Simulation summary

PBEsol run on (010) silicon(IV) oxide surface (space group Pna21, No. 33), 10.7 Å thick film finished: calculated band gap = 3.6 eV; vs experiment: bulk SiO2 (phase not stated): band gap = 9.0 eV (300 K)
r2SCAN+D3(BJ) run on ScYO3 (space group Cm, No. 8) (remark: doubtful) finished: hole mass (harmonic mean over directions) = 1.383 m_e
vdW-DF-C09 run on MgZnO2 (space group Cm, No. 8), neutral vacancy on the zinc sublattice (V_Zn) (site 2 of 3), 36-atom host supercell, chemical potentials taken from the elemental phases (remark: doubtful: it includes the strain energy of another functional's geometry) finished: defect formation energy = 6.3 eV
r2SCAN run on (001) rock-salt tin(II) selenide surface (space group Fm-3m, No. 225), 12.1 Å thick film finished: ionization energy = 4.3 eV; vs experiment: SnSe (orthorhombic (GeS-type, Pnma)): ionisation energy = 4.92 eV ((100) face, XPS secondary cut-off)
PBE run on Hf6NbN7 (space group R-3m), O substituting for N (site 2 of 4), 4.76% O (remark: doubtful: the average over energy may be far from the value at the Fermi level itself, and can even change the other way) finished: density of states within about 0.4 eV of the Fermi level = 0.312 states/eV per atom
RPBE run on (11-20) rhombohedral germanium(II) telluride surface, 12.7 Å thick film finished: calculated band gap = 0.7 eV; vs experiment: bulk GeTe (R3m): optical gap = 0.8 eV (crystalline, approximate absorption edge, probably Burstein-shifted above the true gap)
PBEsol run on (100) marcasite-type nickel diarsenide surface, 9.3 Å thick film finished: mean distance to the nearest neighbour = 2.280 Å, distance between the film's outermost nuclei = 8.855 Å, shortest distance between two atoms = 2.239 Å
r2SCAN run on (11-20) wurtzite silver monobromide surface, 13.1 Å thick film finished: ionization energy = 6.4 eV; vs experiment: AgBr (Fm-3m): ionisation energy = 6 eV (photoemission threshold)